{"formula": "GaAl3S6", "sg": "Cm, no. 8", "case": "(010) facet, 5.4 Å thick layer", "xc": "vdW-DF", "remark": "doubtful: it includes the strain energy of another functional's geometry", "γ_surf [J m⁻²]": 0.36}
{"formula": "Sc4AlN5", "sg": "C2/m, no. 12", "xc": "HSE03", "remark": "doubtful: the step to a band edge, which was taken from another method's bands, may not hold here", "computed Eg [eV]": 0.82}
{"formula": "NaLiTa2O6", "sg": "R3, no. 146", "xc": "HSE", "computed Eg [eV]": 4.81}
{"formula": "Ag3AuHg4Te4I4", "sg": "Pm, no. 6", "xc": "GGA-PBEsol", "ρ_calc [g/cc]": 7.399, "average nearest-neighbor distance [angstrom]": 2.725, "cell parameter a [angstrom]": 10.05, "unit-cell edge length b [angstrom]": 4.893, "lattice constant c [angstrom]": 10.68, "conventional unit cell angle β [deg]": 90.75}
{"formula": "ScGa3N4", "sg": "Pm-3m, no. 221", "xc": "r²SCAN", "average volume per atom [Å³ per atom]": 10.0}
{"formula": "In4AlP3As2", "sg": "R3m, no. 160", "case": "indium-site zinc (site 4 of 4), 6.25% Zn doping", "xc": "GGA-PBEsol", "cell parameter a [angstrom]": 4.121, "lattice constant c [angstrom]": 50.94, "doped-site bond distance d_avg, averaged over the 4 nearest neighbours [angstrom]": 2.421, "change in cell volume per atom [%]": -1.493}
{"formula": "SbTaSe4", "sg": "Cm, no. 8", "case": "two-dimensional crystal, 1-layer-thick film", "xc": "PBE+D3(BJ)", "average nearest-neighbor distance [angstrom]": 2.628, "thickness excluding van der Waals radii [angstrom]": 3.416, "cell parameter a [angstrom]": 3.527, "unit-cell edge length b [angstrom]": 6.655}
{"formula": "CsCl-type RbI", "sg": "Pm-3m", "observed": "RbI (Fm-3m): formation enthalpy = -330 kJ/mol (298 K, thermochemical table)", "xc": "PBEsol+D3", "enthalpy of formation [eV per atom]": -1.95}